Calculated properties

crystal; space group; method; result; experiment
ScRhGa4; Cmcm; r2SCAN; "bare intraband plasma frequency ħω_p 4.66 eV; lowest principal unscreened plasma frequency 3.31 eV; ħω of the lowest plasmon 14.69 eV; plasmonic figure of merit −ε′/ε″ at 633 nm 0.08; solar absorptance αs (opaque) 38 %; fraction of daylight transmitted by a 10-nm-thick film 18 %"; -
α-NaVO₃; -; HSE06; "calculated direct gap Eg^dir 4.90 eV; calculated energy gap including spin-orbit interaction 4.87 eV"; band gap 3.1 eV (powder, 295 K, diffuse reflectance)
cubic PbTiO₃; Pm3̄m; r2SCAN; "n(O 2p) per atom summed over filled states 4.9; centroid of the occupied O 2p PDOS (E_VBM = 0) -2.68 eV"; -
Cs₃NaCd₂F₉; P3̄m1; r2SCAN; "μ_0M_s 0.044 T; spin polarization at the Fermi level -100 %"; -
Sc₃Zn₉Al₂; Immm; r2SCAN; "electric field gradient Vzz at Al -1.81 ×10²¹ V/m²; Al-site field-gradient asymmetry parameter 0.04; magnitude of the Al quadrupole coupling constant 6.41 MHz; highest zero-field quadrupole resonance frequency of the Al nuclei 1.92 MHz"; -
Ba2YMoO6; P21/c; r²SCAN+U; μ_0M_s 0.078 T; -
Tl₂RuBr₆; C2/m; r²SCAN+rVV10; electron effective mass 4.70 m0; -
Fe₄Rh₂Pd₂Pt; C2/m; r2SCAN; N(EF) 0.59 per eV per atom; -
Ba₂Zn₆Ga₃; P6̄2m; r2SCAN; average volume per atom 21.9 Å^3/atom; -
Sr₂CoMnO₆; I4/mmm; r²SCAN+U; average volume per atom 11.4 Å^3/atom; -
LaCo₃Ga₂; P6/mmm; r2SCAN; "magnitude of the Co quadrupole coupling constant 49.1 MHz; highest zero-field quadrupole resonance frequency of the Co nuclei 9.50 MHz; electric field gradient Vzz at Ga -5.56 ×10²¹ V/m²; Ga-site field-gradient asymmetry parameter 0.00; magnitude of the Ga quadrupole coupling constant 23.0 MHz; highest zero-field quadrupole resonance frequency of the Ga nuclei 11.5 MHz"; -
CuCoIrO₆; P31c; r²SCAN+U; calculated band gap 0.25 eV; -